Sc2O2Se in I4/mmm, #139, under 6 GPa
functional: GGA-PBEsol
volume: 13.7 Å³/atom

tetragonal lead monoxide
functional: r2SCAN+rVV10
volume: 19.9 Å³/atom
experiment: volume = 19.64 Å³/atom (2 K, diffraction)

Bi2AlFeO6 in Amm2, #38
functional: GGA-PBE
volume: 14.5 Å³/atom

InAlB2N4 in P3m1, #156
functional: SevenNet-0 (machine-learned potential)
volume: 9.4 Å³/atom

3R-MoSSe in R3m, #160, (0001) biaxial strain, ε = -2%
functional: GFN1-xTB (tight binding)
remark: doubtful: it relaxed to a cell whose proportions differ from the given one's by over 8%
volume: 18.2 Å³/atom

B2 LaMg in Pm-3m, #221, (110) biaxial strain, ε = -1%
functional: GGA-PBE
volume: 30.7 Å³/atom
experiment: unstrained LaMg (Pm-3m): volume = 31.05 Å³/atom (diffraction)

ordered In0.5Ga1.5O3 in R3, #146, +2.4% uniaxial strain parallel to [0001]
functional: PET-OMAD-S (machine-learned potential)
volume: 10.6 Å³/atom

strontium stannate in Imma, #74
functional: GGA-PBEsol
volume: 13.3 Å³/atom
experiment: SrSnO3 (Pnma): volume = 13.07 Å³/atom (diffraction)

C15 ZrMn2 in Fd-3m, #227
functional: GGA-PBEsol
volume: 13.8 Å³/atom

Li3Cu3NAs in Pmmm, #47
functional: PET-OMAD-S (machine-learned potential)
volume: 19.6 Å³/atom

InAlN2 in Cm
functional: SevenNet-0 (machine-learned potential)
volume: 13.2 Å³/atom

α-PbO2-type titania, -3% uniaxial strain parallel to [010]
functional: r²SCAN
volume: 10.1 Å³/atom
experiment: unstrained TiO2 (P42/mnm): volume = 10.41 Å³/atom (diffraction)

Pt3NiGe2Si2 in Pm, #6, (100) biaxial strain, ε = +2%
functional: GGA-PBEsol
volume: 15.2 Å³/atom

Cr2VAs2I2 in C2/m
functional: GGA-PBEsol
volume: 22.4 Å³/atom

Li2AuCl3 in P-3m1, #164
functional: PET-OMAD-S (machine-learned potential)
volume: 17.7 Å³/atom

scandium aluminate in C2/c, #15
functional: MACE-MPA-0 (machine-learned potential)
volume: 9.7 Å³/atom
experiment: ScAlO3 (Pnma): volume = 9.30 Å³/atom (283 K, diffraction)

hafnium mononitride in P6_3/mmc, #194
functional: r²SCAN
volume: 11.5 Å³/atom
experiment: HfN (Fm-3m): volume = 11.53 Å³/atom (diffraction)

LiEu2Ge2 in P4/mbm
functional: PBE+U
volume: 27.3 Å³/atom

Na2AgInF6 in Fm-3m, #225
functional: r²SCAN
volume: 16.8 Å³/atom

lithium aluminum oxide in R-3m, #166
functional: PBE+U
volume: 10.2 Å³/atom
experiment: LiAlO2 (P41212): volume = 10.52 Å³/atom (diffraction)

GaIn2BN4 in Cm, #8, under 4 GPa
functional: GFN1-xTB (tight binding)
volume: 12.6 Å³/atom

K2SrH2Br2 in P4/mmm, at 4 GPa
functional: r2SCAN+D3(BJ)
volume: 25.9 Å³/atom

Li2NiTiS4 in P2/m, #10, -1% uniaxial strain parallel to [001]
functional: PET-OMat-S (machine-learned potential)
volume: 15.8 Å³/atom

PbGe5 in C2/m, #12, +3% uniaxial strain parallel to [100]
functional: GGA-PBEsol
volume: 26.0 Å³/atom